| Formula | Symmetry | System | Theory | Remark | Result | experiment |
|---|---|---|---|---|---|---|
| tetragonal Ca2CuN2 | No. 139 | - | rev-vdW-DF2 | - | density of states within about 0.2 eV of the Fermi level 0.678 states/eV per atom | - |
| Sc3CoAl3Ga2 | P-62m | - | r²SCAN | - | density of states within about 0.2 eV of the Fermi level 0.371 states/eV per atom | - |
| orthorhombic ZnLa2 | No. 63 | same cell size and shape as MgLa2 | HSEsol | - | density of states within about 0.2 eV of the Fermi level 0.970 states/eV per atom | - |
| NbTi3C2Si2 | Pmm2 | - | optB86b-vdW | - | density of states within about 0.2 eV of the Fermi level 0.676 states/eV per atom | - |
| Sc4As3S | Cmmm | +1% biaxial strain in the (001) plane | r2SCAN+SOC | - | density of states within about 0.2 eV of the Fermi level 0.236 states/eV per atom; energy relative to the unstrained cell 2.449 meV/atom; mean in-plane stress, positive in tension 1.926 GPa | - |
| trigonal Nb4TiMo | No. 164 | - | HSE06 | - | density of states within about 0.2 eV of the Fermi level 0.994 states/eV per atom; shear modulus (Hill average) 31.46 GPa; Young's modulus (Hill average) 89.30 GPa; elastic constant C11 226.1 GPa; elastic constant C12 151.0 GPa; elastic constant C13 167.1 GPa | - |
| orthorhombic Al2Sn2Se3S | No. 42 | -3% uniaxial strain parallel to [010] | LAK | - | density of states within about 0.2 eV of the Fermi level 0.231 states/eV per atom | - |
| Cd4SSe2Te | R3m | - | r2SCAN+SOC | - | density of states within about 0.2 eV of the Fermi level 0.121 states/eV per atom | - |
| V2W2CN | I-4m2 | - | PBEsol | - | density of states within about 0.2 eV of the Fermi level 0.473 states/eV per atom; shear modulus (Hill average) 169.2 GPa; Young's modulus (Hill average) 424.8 GPa; elastic constant C11 648.3 GPa; elastic constant C12 126.7 GPa; elastic constant C13 168.8 GPa | - |
| hexagonal TiNiIn | No. 194 | - | r²SCAN | - | density of states within about 0.2 eV of the Fermi level 0.706 states/eV per atom; Drude plasma energy (mean over directions) 4.649 eV; Drude plasma energy (in the basal plane) 2.833 eV; Drude plasma energy (along c) 6.985 eV; resistivity times mean free path, ρλ (mean over directions) 10.10 10⁻¹⁶ Ω m²; resistivity times mean free path, ρλ (in the basal plane) 24.33 10⁻¹⁶ Ω m² | - |
| Ti2CoP | Amm2 | - | SCAN+rVV10 | - | density of states within about 0.2 eV of the Fermi level 1.097 states/eV per atom; mean Fermi velocity 2.087 10⁵ m/s | - |
| monoclinic HgAl2PbBr4 | No. 12 | - | optB86b-vdW | - | density of states within about 0.2 eV of the Fermi level 0.156 states/eV per atom | - |
| orthorhombic VWS4 | No. 38 | same cell size and shape as NbWS4 | r2SCAN+rVV10 | - | density of states within about 0.2 eV of the Fermi level 0.235 states/eV per atom; spin polarisation near the Fermi level -48.77 %; largest spin moment on one atom 1.049 μB | - |
| tetragonal TaW3 | No. 123 | - | PBEsol | - | density of states within about 0.2 eV of the Fermi level 0.381 states/eV per atom; mean Fermi velocity 7.798 10⁵ m/s; Drude plasma energy (mean over directions) 7.280 eV; Drude plasma energy (in the basal plane) 7.282 eV; Drude plasma energy (along c) 7.274 eV; resistivity times mean free path, ρλ (mean over directions) 8.944 10⁻¹⁶ Ω m² | - |
| tetragonal HfNb2Mo | No. 123 | [001]–[100] shear strain: +3% | LDA | - | density of states within about 0.2 eV of the Fermi level 1.225 states/eV per atom; mean Fermi velocity 4.150 10⁵ m/s | - |
| tetragonal ZrNiCuSi2 | No. 119 | +1.2% uniaxial strain parallel to [100] | r²SCAN | - | density of states within about 0.2 eV of the Fermi level 0.264 states/eV per atom; energy relative to the unstrained cell 1.264 meV/atom; uniaxial stress, positive in tension 2.448 GPa | - |
| cubic BaAlZn2 | No. 225 | - | optB88-vdW | doubtful | density of states within about 0.2 eV of the Fermi level 0.352 states/eV per atom | - |
| cubic Sr3GaO | No. 221 | - | OFR2 | - | density of states within about 0.2 eV of the Fermi level 0.964 states/eV per atom | - |
| hexagonal GdNiAs | No. 194 | same cell size and shape as LaNiAs | PBEsol | - | density of states within about 0.2 eV of the Fermi level 0.470 states/eV per atom; spin polarisation near the Fermi level 21.61 %; largest spin moment on one atom 6.988 μB | - |
| cubic Mn3ZnC | No. 221 | biaxially strained by +2.4% in the (110) plane | WC | - | density of states within about 0.2 eV of the Fermi level 0.795 states/eV per atom; spin polarisation near the Fermi level -28.56 %; largest spin moment on one atom 2.571 μB | unstrained Mn3ZnC (Pm-3m): ordered moment 1.3 μB (powder, for Mn, 295 K, neutron diffraction) |
| tetragonal Ti4LiAg | No. 123 | - | HISS | - | density of states within about 0.2 eV of the Fermi level 0.366 states/eV per atom | - |
| cubic NiPtAl2 | No. 225 | - | LDA | - | density of states within about 0.2 eV of the Fermi level 0.372 states/eV per atom; mean Fermi velocity 8.222 10⁵ m/s | - |
| hexagonal LiPtGa | No. 194 | same cell size and shape as ZrPtGa | r2SCAN+rVV10 | - | density of states within about 0.2 eV of the Fermi level 0.328 states/eV per atom | - |
| TaMoB2 | Amm2 | - | HSE06 | - | density of states within about 0.2 eV of the Fermi level 0.309 states/eV per atom; mean Fermi velocity 6.910 10⁵ m/s | - |